Simulation summary

At the GGA-PBE level, FeCo2Ni (space group P4/mmm) shows a formation energy of 0.0 eV/atom.
According to PW91, NiCuAl<sub>2</sub> (space group P4/mmm) has a formation energy of -0.5 eV/atom.
According to AM05, Na3SbS4 (space group I-43m) has a formation energy of -0.8 eV/atom.
According to WC, zavaritskite (bismuth oxyfluoride) (space group P4/nmm) (remark: doubtful: it includes the strain energy of another functional's geometry) has a formation energy of -1.8 eV/atom.
According to PBE+D3, a 2D sheet of ordered Sb<sub>2</sub>S<sub>1.5</sub>Se<sub>1.5</sub> (remark: doubtful: it includes the strain energy of another functional's geometry) has a formation energy of -0.2 eV/atom.
According to GGA-PBE, SnHf<sub>3</sub>Ge<sub>4</sub> (space group P-43m) has a formation energy of 0.3 eV/atom.
At the PET-OMAD-S (machine-learned potential) level, Mg<sub>4</sub>AgBi<sub>2</sub>Sb<sub>3</sub> (space group Pm) shows a formation energy of -0.1 eV/atom.
According to SevenNet-l3i5 (machine-learned potential), Co<sub>3</sub>Ni<sub>2</sub>Pd (space group P-3m1) has a formation energy of 0.0 eV/atom.
According to PW91, ideal β-cristobalite germanium dioxide (remark: doubtful: it includes the strain energy of another functional's geometry) has a formation energy of -1.4 eV/atom. In the lab, GeO2 (P3121) shows a formation enthalpy of -1.9 eV/atom (298 K, thermochemical tables).
At the LDA level, MgTiO3 (space group P4mm) shows a formation energy of -3.0 eV/atom. Experimentally, MgTiO3 (R-3) has a formation enthalpy of -1570 kJ/mol, or -3.26 eV/atom (298 K, Kubaschewski's thermochemical tables).
At the optB86b-vdW level, Pt2Pd3Ge2V3 (space group P3m1) (remark: doubtful: it includes the strain energy of another functional's geometry) shows a formation energy of 0.0 eV/atom.
According to GGA-PBE, La<sub>2</sub>TiFeO<sub>6</sub> (space group Amm2) has a formation energy of -2.8 eV/atom.
According to LAK, HfO2 (space group Pca21) (remark: doubtful: it includes the strain energy of another functional's geometry) has a formation energy of -3.9 eV/atom. Experiment gives HfO2 (monoclinic, P21/c) a formation enthalpy of -1144.7 kJ/mol (298 K).
According to GGA-PBEsol, TaTiSi2 (space group Cmmm) has a formation energy of -0.5 eV/atom.
At the GGA-PBEsol level, MgZn3S2Se2 (space group P3m1) shows a formation energy of -0.9 eV/atom.
At the GGA-PBEsol level, Sn<sub>4</sub>GePb<sub>7</sub> (space group Cm) shows a formation energy of 0.2 eV/atom.
At the AM05 level, Ag<sub>9</sub>InAuBi (space group P3m1) shows a formation energy of 0.0 eV/atom.
According to GGA-PBEsol, MoHg<sub>7</sub> (space group Fm-3m) has a formation energy of 0.2 eV/atom.
According to GGA-PBE, La<sub>4</sub>PdCuO<sub>8</sub> (space group C2/m) has a formation energy of -2.4 eV/atom.
At the GGA-PBEsol level, Fe<sub>6</sub>CoPt (space group P4/mmm) shows a formation energy of 0.0 eV/atom.
According to r²SCAN, B2 VRu has a formation energy of -0.3 eV/atom.
According to GGA-PBE, cubic boron phosphide has a formation energy of -0.4 eV/atom. Experimentally, it has a formation enthalpy of -29 kcal/mol (cubic, 295 K, from violet phosphorus).
According to GGA-PBEsol, Ta<sub>3</sub>SbO<sub>10</sub> (space group Pm) (remark: doubtful: it includes the strain energy of another functional's geometry) has a formation energy of -2.5 eV/atom.
At the GGA-PBEsol level, NiAs (nickel arsenide) (space group Cmc2<sub>1</sub>) shows a formation energy of -0.3 eV/atom. Experiment gives NiAs (P63/mmc) a formation enthalpy of -73.291 kJ/mol (single crystal, 298.15 K).
At the LDA level, ZrCl (zirconium monochloride) (space group P6<sub>3</sub>mc) shows a formation energy of -1.1 eV/atom. Measurements on ZrCl (R-3m) find a formation enthalpy of -63 kcal/mol, or -1.37 eV/atom (single crystal, 298.15 K).
According to LDA, CoNi<sub>3</sub>Cu<sub>2</sub>Sn<sub>6</sub> (space group P-3m1) has a formation energy of -0.2 eV/atom.
According to AM05, wurtzite ZnTe (space group P63mc) (started as wurtzite) has a formation energy of -0.3 eV/atom. Measurements on ZnTe (zincblende, F-43m) find a formation enthalpy of -119.2 kJ/mol (298 K).
According to MACE-MPA-0 (machine-learned potential), Lu<sub>2</sub>NiSiS<sub>6</sub> (space group P4/mmm) has a formation energy of -0.8 eV/atom.
According to GGA-PBEsol, Nb<sub>2</sub>GeS (space group Imm2) has a formation energy of -0.8 eV/atom.
According to PBE+D3(BJ), BiSb<sub>3</sub>Se<sub>2</sub>Te<sub>4</sub> (space group R3m) has a formation energy of -0.2 eV/atom.
According to GGA-PBEsol, RuMn<sub>3</sub>O<sub>8</sub> (space group Pm) (remark: not the ground state; doubtful: it includes the strain energy of another functional's geometry) has a formation energy of -1.5 eV/atom.
According to GGA-PBE, NaNbO3 (space group R3c) has a formation energy of -2.5 eV/atom. Experimentally, NaNbO3 (orthorhombic perovskite, Pbcm) has a formation enthalpy of -1299 kJ/mol (powder, 298 K, oxide melt solution calorimetry with thermochemical cycle).